## Cu3TeSe in Pm, (2,2) superlattice
PET-OMat-S (machine-learned potential) results
G_Hill: 11.62 GPa
VRH Young's modulus: 32.96 GPa
VRH Poisson's ratio: 0.418
polycrystalline P-wave velocity: 3.393 km/s
shear sound speed (polycrystalline): 1.274 km/s
θD from the mean sound velocity: 163.0 K

## TaSbNb2C2S2 in Pmn2_1, (2,2) superlattice
DFT-PBEsol results
mean separation ⟨d⟩ between antimony and its 6 closest neighbors: 2.609 Å

## ordered In0.75Ga0.25Te0.5S0.5 in P3m1
r2SCAN+D3(BJ) results
electron effective mass m*: 0.21 m₀

## intermetallic IrPt2Cu3 in P3m1
DFT-r2SCAN results
total magnetic moment per atom: 0.18 μB/atom

## CoPdNi2Ge2Si2 in Pm, (1,1) superlattice
PET-OMat-S (machine-learned potential) results
G_Hill: 59.41 GPa
VRH Young's modulus: 157.6 GPa
highest Γ-point phonon frequency of the simulation cell: 392.8 cm-1
VRH Poisson's ratio: 0.326
polycrystalline P-wave velocity: 5.565 km/s
shear sound speed (polycrystalline): 2.826 km/s

## cubic BaZrO3 in Pm-3m
DFT-PBE results
mean atomic volume: 15.1 Å^3/atom
experiment: volume = 14.73 Å³/atom (diffraction)

## NiWNb2Mo4 in P4/nmm, 2 + 2 superlattice
DFT-PBE results
heat of formation: 0.08 eV atom⁻¹

## ordered MnNiSe0.5S0.5Te in P3m1, (2,2) superlattice
DFT-PBE results
remark: doubtful
heat of formation: -0.21 eV atom⁻¹